α-GaPO4: calculated and measured properties

### C11
| source | value | notes |
|---|---|---|
| r2SCAN meta-GGA | 66.4 GPa | calculated |
| experiment | 66.52 GPa | single crystal, Brillouin scattering |
| experiment | 66.58 GPa | alpha-quartz type, single crystal, 298 K |

### Lattice constant c
| source | value | notes |
|---|---|---|
| DFT (PBEsol) | 11.11 Å | calculated |
| DFT (PBE) | 11.26 Å | calculated |
| DFT-LDA | 10.96 Å | calculated |
| r2SCAN meta-GGA | 11.08 Å | calculated |
| experiment | 11.051 Å | 291 K, powder X-ray diffraction |

### Formation energy
| source | value | notes |
|---|---|---|
| MACE-MPA-0 (machine-learned potential) | -2.3 eV/atom | calculated |
| HSEsol | -2.316 eV/atom | calculated |
| DFT (PBEsol) | -2.209 eV/atom | calculated |
| DFT-LDA | -2.457 eV/atom | calculated |
| r2SCAN+rVV10 | -2.347 eV/atom | calculated |
| SevenNet-0 (machine-learned potential) | -2.161 eV/atom | calculated |
| SevenNet-0+D3(BJ) (machine-learned potential) | -2.185 eV/atom | calculated |
| DFT (PBE) | -2.098 eV/atom | calculated |
| SevenNet-l3i5 (machine-learned potential) | -2.119 eV/atom | calculated |
| r2SCAN meta-GGA | -2.312 eV/atom | calculated |
| HSE06 hybrid DFT | -2.248 eV/atom | calculated |
| experiment | -1413 kJ/mol, or -2.441 eV/atom | formation enthalpy, trigonal |